Computed values

The (001) surface of NaAsS2 (C2/c) (8.2 Å film) was studied in rev-vdW-DF2, where its EA equals 4.0 eV.
A 2D sheet of hafnium tin sulfide (Hf₃SnS₈) (No. 10) (N = 2 layers) was studied in HSE06+D3(BJ), where its EA equals 5.5 eV.
Within DFT (r2SCAN), the (101̄1) facet of Ba₂SeH₂ (No. 164) (17.3 Å slab) is found to have an EA of 0.5 eV.
The (001) facet of Cu₂ZrSSeTe (No. 12) (21.1 Å slab) was studied in DFT (r2SCAN), where its EA equals 4.0 eV.
Within r2SCAN+SOC, the (100) facet of BaGaSbF (No. 129) (9.6 Å slab) is found to have an EA of 3.1 eV.
Within r2SCAN+D3(BJ), a sheet of γ-InSe (R3m) (3 layers) is found to have an EA of 4.5 eV. In experiments on InSe (layered, R3m), the electron affinity is 4.45 eV (few layers).
Within hybrid DFT (HSE06), the (010) facet of Sr₄O₃F₂ (No. 12) (3.6 Å slab) is found to have an EA of 1.0 eV.
Within DFT (r2SCAN), the (001) facet of cadmium hexafluorozirconate (No. 225) (16.9 Å slab) is found to have an EA of 3.8 eV.
Within vdW-DF3-opt2, the (100) facet of Ba₂HgAsBi (No. 36) (9.5 Å slab) is found to have an EA of 3.4 eV.
The (010) facet of ordered Mg₀.₂Hg₀.₈Te (No. 160) (9.2 Å slab) was studied in hybrid DFT (HSE06), where its EA equals 3.9 eV.
The (11-20) surface of BeHgZn2S4 (R3m) (3.8 Å film) was studied in vdW-DF2, where its EA equals 4.2 eV.
The (110) surface of half-Heusler HfPtPb (F-43m) (4.5 Å film) was studied in TASK, where its EA equals 3.2 eV.
Within DFT (r2SCAN), the (11-20) surface of Y2PtTe (R3m) (6.2 Å film) is found to have an EA of 3.3 eV.
Within DFT (r2SCAN), the (112̄0) facet of gallium aluminum arsenide (GaAl₂As₃) (No. 156) (4.0 Å slab) is found to have an EA of 3.6 eV.
Within rVV10, a 2D sheet of CuC₃NH₄I (No. 2) (1 ML) is found to have an EA of 3.7 eV.
The (110) surface of Bi2SeO6 (Ccce) (5.3 Å film) was studied in r2SCAN+D3(BJ)-ATM, where its EA equals 3.0 eV.
Within hybrid DFT (HSE06), a 2D sheet of tungsten rhenium sulfide (WReS₄) is found to have an EA of 5.6 eV.
A 2D sheet of zinc tetracyanoborate (No. 164) (N = 2 layers) was studied in HSE06+D3, where its EA equals 4.3 eV.
Within hybrid DFT (HSE06), the (100) surface of Al6PAs5 (C2) (12.0 Å film) is found to have an EA of 4.2 eV.
Within r2SCAN+D3(BJ)-ATM, the (112̄0) facet of Li₂Nb₂Se₃S (No. 156) (6.9 Å slab) is found to have an EA of 4.1 eV.
Within HSEsol, the (010) facet of beryllium mercury telluride (BeHg₅Te₆) (No. 8) (20.2 Å slab) is found to have an EA of 4.4 eV.
Within HISS, a slab cut parallel to the (010) plane of silicon disulfide (~12 Å thick, outermost S replaced by O) is found to have an EA of 3.5 eV.
Within DFT (PBEsol), the (112̄0) facet of CdInAsS (No. 160) (6.3 Å slab) is found to have an EA of 4.2 eV.
The (112̄0) facet of indium manganese vanadium fluoride (InMnVF₆) (No. 149) (5.5 Å slab) was studied in PBEsol+U, where its EA equals 3.0 eV.
The (110) surface of Mg2TaN3 (C2/c) (5.0 Å film) was studied in DFT (r2SCAN), where its EA equals 2.3 eV.
The (112̄0) facet of CsLaSTe (No. 160) (4.5 Å slab) was studied in DFT (PBEsol), where its EA equals 2.1 eV.
Within N12-SX, the (010) facet of iridium sesquisulfide (No. 60) (9.0 Å slab) is found to have an EA of 4.9 eV.
A 2D sheet of Pb₄O₂SBr₂ (No. 12) (N = 2 layers) was studied in vdW-DF-cx, where its EA equals 3.7 eV.
The (100) facet of Sr₂Ti₂Bi₂OF₂ (No. 139) (4.1 Å slab) was studied in BEEF-vdW, where its EA equals 3.5 eV.
The (112̄0) facet of InAl₃N₂P₂ (No. 156) (8.8 Å slab) was studied in HSEsol, where its EA equals 4.0 eV.
A 2D sheet of WMoS₃Se was studied in DFT (PBEsol) (remark: doubtful), where its EA equals 3.8 eV.
The (100) facet of potassium tin bromide (K₂SnBr₄) (No. 12) (18.6 Å slab) was studied in DFT (r2SCAN), where its EA equals 2.4 eV.